Compound & Symmetry & Case & Method & Remark & Result & observed \\
\hline
ordered In$_{0.5}$Al$_{0.5}$Bi & Amm2, orthorhombic & - & r²SCAN & - & density 8.191 g/cm³; mean distance to the nearest neighbour 3.018 Å; lattice constant a 5.489 Å; lattice constant b 6.050 Å; lattice constant c 6.835 Å; mean distance from the Bi site to its 5 nearest neighbours 3.049 Å & - \\
ordered MgS$_{0.5}$Te$_{0.5}$ & R3m, rhombohedral & - & HSE06@PBE & - & computed band gap 2.23 eV & - \\
Eu2Ag2Pb & P42/mnm & - & PBE+U & - & energy of formation -0.36 eV per atom & - \\
LaScTaNbO$_8$ & P2, monoclinic & - & MACE-MPA-0 (machine-learned potential) & - & volume 13.2 Å³ per atom & - \\
Na$_2$SiBrI$_5$ & I4mm, tetragonal & - & r²SCAN & - & mean electron mass 0.35 electron masses & - \\
Ni$_4$AgCuSn$_2$ & R$\bar{3}$m, rhombohedral & - & PET-OMat-S (machine-learned potential) & - & elastic constant C11 224.5 GPa; elastic constant C12 114.2 GPa; elastic constant C13 88.89 GPa; elastic constant C33 230.7 GPa; elastic constant C44 24.90 GPa & - \\
TaMnB$_4$ & P6$_3$mc, hexagonal & non-spin-polarized & GGA-PBE & - & density of states within about 0.4 eV of the Fermi level 0.524 states/eV per atom & - \\
ordered CsSrCl$_{1.5}$I$_{1.5}$ & P$\bar{4}$m2, tetragonal & - & GGA-PBE & - & mean electron mass 0.38 electron masses & - \\
CdScGaC$_2$ & P$\bar{4}$m2, tetragonal & - & GGA-PBE & - & volume 16.5 Å³ per atom & - \\
ordered Hf$_{0.6}$Ti$_{0.4}$N & C2/m, monoclinic & under biaxial strain of -1.5% in the (100) plane & r²SCAN & - & computed band gap 0.00 eV & - \\
NaCl-type yttrium monoselenide & - & under biaxial strain of -3% in the (001) plane & GGA-PBEsol & - & density 6.415 g/cm³; mean distance to the nearest neighbour 2.757 Å; shortest distance from Y to its first shell of neighbours 2.757 Å; longest distance from Y to its first shell of neighbours 2.859 Å; strain normal to the (001) plane 0.588 % & - \\
CaZrO$_2$S & P4/mmm, tetragonal & - & r²SCAN & - & mean electron mass 0.47 electron masses & - \\
MoReS4 & P-6m2 & - & r²SCAN+rVV10 & - & density of states within about 0.2 eV of the Fermi level 0.598 states/eV per atom & - \\
LiNiO$_6$Cl & P312, trigonal & - & GGA-PBE & - & mean electron mass 2.68 electron masses & - \\
nickel(III) phosphate & P3$_1$21, trigonal & - & B3LYP & - & net moment 0.50 μB per atom & - \\
TlGaTe2 & - & sheet & revPBE & - & computed smallest direct gap 0.725 eV & - \\
GeCuPF & P4/mmm & - & GGA-PBE & - & density of states within about 0.2 eV of the Fermi level 0.171 states/eV per atom; mean Fermi velocity 10.77 10⁵ m/s & - \\
Mg2CoAg & P4/mmm & - & GGA-PBE & doubtful & density of states within about 0.2 eV of the Fermi level 0.562 states/eV per atom & - \\
zirconium disulfide (ZrS$_2$) & Fm$\bar{3}$m, cubic & - & GGA-PBE & - & volume 20.5 Å³ per atom & - \\
copper chromium disulfide (CuCrS$_2$) & R3m, rhombohedral & - & GGA-PBE & - & largest spin moment on one atom 2.661 μB & ordered moment 2.37 μB (for Cr, by neutron diffraction) \\
beta-titanium & - & - & r²SCAN & - & volume 17.2 Å³ per atom & volume 17.68 Å³/atom (298 K, diffraction) \\
ordered CdS$_{0.5}$Se$_{0.5}$ & P3m1, trigonal & P3m1-type order, 50% pairs of dissimilar atoms & GGA-PBEsol & - & energy relative to the P3m1 order with 33% unlike pairs 0.302 meV/atom & - \\
In3GaAl2N6 & P3m1 & - & HSE06@PBE & - & computed smallest direct gap 1.234 eV & - \\
Hf2TaSe6 & P-3m1 & - & vdW-DF & - & density of states within about 0.2 eV of the Fermi level 0.323 states/eV per atom & - \\
AlB$_3$N$_2$P$_2$ & - & 2D form, strained -3% along both in-plane axes & GGA-PBE & doubtful & electron affinity 3.73 eV & - \\
molybdenum diselenide (MoSe$_2$) & - & 2D form, +1% uniaxial strain along the shortest lattice vector & SCAN & - & ionization potential 5.57 eV & - \\
Sr3CuFe2O6 & P4/mmm & -1.6% biaxial strain in the (001) plane & GGA-PBEsol & - & volume 12.6 Å³ per atom & - \\
Ru$_2$PtNiSi$_4$ & Pm, monoclinic & - & r²SCAN & - & density 8.733 g/cm³; mean distance to the nearest neighbour 2.378 Å; lattice constant a 5.574 Å; lattice constant b 3.112 Å; lattice constant c 6.229 Å; β of the conventional cell 90.24 ° & - \\
AgZr2 & I4/mmm & on the lattice of CuZr2 & LDA & - & lowest optical phonon at the zone centre (negative if imaginary) 151.6 cm⁻¹ & - \\
NaCl-type silver chloride & - & [110] axis strained uniaxially by +0.75% & GGA-PBEsol & - & density 5.894 g/cm³; mean distance to the nearest neighbour 2.719 Å; shortest distance from Cl to its first shell of neighbours 2.719 Å; longest distance from Cl to its first shell of neighbours 2.725 Å; mean transverse strain -0.344 % & unstrained AgCl (Fm-3m): density 5.589 g/cm³ (273 K, given as specific gravity) \\
ordered Sn$_{0.1}$Si$_{0.4}$Ge$_{0.5}$ & I$\bar{4}$, tetragonal & uniaxially strained by +1.6% along [001], zero transverse strain & r²SCAN & - & computed smallest direct gap 1.373 eV & - \\
ordered Hf$_{0.25}$Zr$_{0.75}$O$_2$ & Immm, orthorhombic & - & GGA-PBE & doubtful & mean electron mass 0.84 electron masses & - \\